Formula & Space group & Functional & Volume [Å³ per atom] & measured \\
\hline
TiFe$_6$Si$_3$ & R3m & DFT (r2SCAN) & 10.8 & - \\
Cr$_4$Si$_2$N$_7$ & P-3m1 & DFT (r2SCAN) & 9.6 & - \\
CaBe$_2$As$_2$ & P-3m1 & DFT (r2SCAN) & 17.6 & - \\
U2In3Sn3 & Pmmm & DFT (r2SCAN) & 25.3 & - \\
Y2ScB4N & R-3m & DFT (r2SCAN) & 11.9 & - \\
Er5Rh2Zn2 & I4/mmm & DFT (r2SCAN) & 21.8 & - \\
CeNi$_4$Sn & F-43m & DFT (r2SCAN) & 14.6 & - \\
MoNi & P4/mmm & DFT (r2SCAN) & 12.9 & - \\
Tl6SeI4 & P4/mnc & r²SCAN+rVV10 & 36.7 & volume = 37.04 Å³/atom (diffraction) \\
EuNi2Pt3H3 & P6mm & DFT (r2SCAN) & 12.2 & - \\
NH4FeF4 & I-4c2 & r²SCAN+rVV10 & 8.9 & - \\
Sm$_4$PtCd & F-43m & DFT (r2SCAN) & 28.1 & - \\
Na$_3$PdSb & P2$_1$3 & DFT (r2SCAN) & 22.6 & - \\
perovskite RbMnF$_3$ & Pm-3m & r²SCAN+rVV10 & 14.9 & - \\
ScTaB$_4$ & Pmmm & DFT (r2SCAN) & 9.4 & - \\
Lu$_2$NiOs$_3$ & R-3m & DFT (PBE) & 16.9 & - \\